Calculations on Cu3Sn4 (space group C2/m) (+3.38% shear deformation between [100] and [010]) with PET-OMat-S (machine-learned potential) (remark: without LO-TO splitting) yield a highest Γ-point phonon frequency of 174 cm^-1.

With DFT (LDA), we obtain for Be4CdTe5 (space group I-4m2) (+1.6% uniaxial strain along [001]) an E_strain of 1.292 meV/atom and a uniaxial stress (tension positive) of 1.111 GPa.

Calculations on K2BeGeTe4 (space group I-4) ((001)-plane biaxial strain: +2%) with DFT-r2SCAN yield a static ε_r of 13.

With SevenNet-0 (machine-learned potential), we obtain for PtNi4 (space group I4/m) (-3% uniaxial strain along [110]) an E_strain of 3.887 meV/atom and a uniaxial stress (tension positive) of -3.331 GPa.

With DFT-HSE06, we obtain for Cd3ZnS3Te (space group Pm) ((010)-plane biaxial strain: +0.5%) (remark: without LO-TO splitting) a highest Γ-point phonon frequency of 292 cm^-1.

With HISS, we obtain for NbAuLi (space group Cmme) (on the lattice of NbAuAg) a density of states within about 0.2 eV of the Fermi energy of 0.307 states/eV per atom.

Calculations on ScGa2AlSb4 (space group C2/m) with DFT-PBEsol yield an E_form of -0.2 eV per atom.

Experiment gives NbO2 (I41/a) at ambient pressure a volume of 11.72 Å³/atom (diffraction). Calculations on rutile NbO2 (at 2.5 GPa) with DFT-PBEsol yield a cell volume per atom of 12 Å^3/atom.

Calculations on LaYH4 (space group P4/mmm) (1/1 superlattice) with SevenNet-l3i5 (machine-learned potential) yield a B_0 of 72 GPa.

With vdW-DF-cx, we obtain for LaMn2Si2 (space group I4/mmm) a theoretical band gap of 0.0 eV.

With DFT (LDA), we obtain for YTlGeI6 (space group P312) a stiffness matrix element C33 of 23.38 GPa, a stiffness matrix element C44 of 7.99 GPa, an isotropic Poisson ratio (VRH) of 0.360, a longitudinal acoustic velocity (polycrystalline average) of 2.363 km/s, a transverse acoustic velocity v_T in polycrystalline form of 1.106 km/s and a Debye temperature from elastic constants of 108.9 K.

In the lab, ZnS (8-layer polytype, P63mc) shows a volume of 19.71 Å³/atom (diffraction). Calculations on ZnS (space group P42/mnm) with DFT-PBEsol yield a cell volume per atom of 20 Å^3/atom.